First-principles data

## ScInO3 (space group Pmn21)
DFT (r2SCAN) results
volume: 11.1 Å³/atom

## C6Cl6 (space group P21/c)
HSE06+D3(BJ) results
volume: 19.2 Å³/atom

## Sc$_{5}$Ag$_{4}$Al (space group P4/mmm)
DFT (r2SCAN) results
volume: 19.8 Å³/atom

## ordered Cd$_{0.5}$Hg$_{0.5}$S$_{0.75}$Te$_{0.25}$ (space group Pmmm)
SevenNet-l3i5 (machine-learned potential) results
volume: 23.4 Å³/atom

## LaNi2Sb2 (space group I4/mmm)
SevenNet-0 (machine-learned potential) results
volume: 20.9 Å³/atom

## SrGa$_{2}$AsPO$_{7}$ (space group R3)
SevenNet-0+D3(BJ) (machine-learned potential) results
volume: 15.9 Å³/atom

## Zn5Te2SSe2 (space group P1), P1 order with 67% unlike pairs
PET-OMAD-S (machine-learned potential) results
volume: 23.8 Å³/atom

## VInO$_{3}$ (space group P6$_{3}$/mmc)
MACE-MPA-0 (machine-learned potential) results
volume: 12.7 Å³/atom

## ordered Hf$_{0.6}$Ti$_{0.4}$SSe (space group Cm), (010)-plane biaxial strain: -1%
r²SCAN+D3(BJ) results
volume: 22.3 Å³/atom

## bcc tantalum metal
rev-vdW-DF2 results
volume: 18.0 Å³/atom
measured: volume 18.01 Å³/atom (diffraction)

## TiSiC$_{2}$ (space group P6$_{3}$mc), +1.5% uniaxial deformation along [11$\bar{2}$0]
DFT (r2SCAN) results
volume: 11.8 Å³/atom

## Al$_{4}$NPAs$_{2}$ (space group P3m1)
GFN1-xTB (tight binding) results
volume: 19.3 Å³/atom

## Ag5Cu2Au (space group Pmm2)
EAM (force field) results
volume: 15.9 Å³/atom

## Li$_{2}$ReBr$_{6}$ (space group P$\bar{3}$1m)
rVV10 results
remark: not the ground state
volume: 25.8 Å³/atom

## SnSi5C3Ge3 (space group P3m1)
DFT (r2SCAN) results
volume: 15.7 Å³/atom

## La$_{2}$Ni$_{4}$InSi$_{3}$ (space group P$\bar{4}$m2), -1.5% uniaxial deformation along [100]
DFT (r2SCAN) results
volume: 17.0 Å³/atom

## RhAgNiAl$_{5}$ (space group P3m1), under an applied pressure of 6 GPa
mBEEF results
volume: 14.3 Å³/atom

## CsPuCO$_{5}$ (space group P6$_{3}$/mmc)
MACE-MPA-0 (machine-learned potential) results
volume: 18.2 Å³/atom

## CoPtNi2Ge2 (space group P4mm)
DFT-PBEsol results
volume: 12.7 Å³/atom

## RuAl$_{2}$ (space group I4/mmm), +1% uniaxial deformation along [110]
PET-OMAD-S+D3(BJ) (machine-learned potential) results
volume: 13.3 Å³/atom

## Au$_{6}$In$_{5}$Bi (space group R32), +4.5% uniaxial deformation along [1$\bar{1}$00]
DFT-PBEsol results
volume: 22.6 Å³/atom

## SbCl5 (space group P63/mmc)
MACE-MPA-0+D3(BJ) (machine-learned potential) results
volume: 30.8 Å³/atom
measured: volume 32.43 Å³/atom (diffraction)

## Hf$_{2}$TaNiSi$_{4}$ (space group Pmm2)
MACE-MPA-0 (machine-learned potential) results
volume: 15.5 Å³/atom

## C6Br6 (space group P21/c), +0.75% biaxial strain in the (100) plane
rVV10 results
volume: 20.8 Å³/atom